DFT results

rhombohedral LaNi2Si [R-3m] was studied in r2SCAN meta-GGA, where its lattice constant a equals 3.987 Å, its lattice constant c equals 15.10 Å, its density equals 6.815 g/cm³, its mean distance to the nearest neighbour equals 2.509 Å and its shortest distance between two atoms equals 2.349 Å. Measurements on LaNi2Si (R-3m) find a = 4.026, c = 15.066 Å (293 K, diffraction).

Within SevenNet-0 (machine-learned potential), cubic SrHfO3 [Pm-3m] is found to have a bulk modulus of 168 GPa.

Within DFT (PBEsol), hexagonal MoRu(11-20) [P-6m2] (t_film = 9.6 Å) is found to have a work function of 4.35 eV.

A Sn atom occupying an In lattice site in rhombohedral ordered In0.5Al0.5As0.5Sb0.5 [R3m] (1 out of 7) was studied in DFT (PBE) (remark: doubtful), where its lattice constant c equals 21.55 Å.

Within DFT (PBE), tetragonal LaSnPb2 [P4/mmm] is found to have a bulk modulus of 50 GPa.

The (001) surface of rock-salt MgS [Fm-3m] (5.2 Å film) was studied in PET-OMAD-S+D3(BJ) (machine-learned potential), where its surface energy equals 0.74 J/m2.

orthorhombic TiGeSi [F222] was studied in RPBE (remark: doubtful: it includes the strain energy of another functional's geometry), where its formation energy equals -0.42 eV/atom.

A 2D sheet of monoclinic ordered W0.5Mo0.5S1.5Se0.5 [Pm] (1-layer) was studied in GLLB-SC, where its hole mass (harmonic mean over directions) equals 0.510 m_e.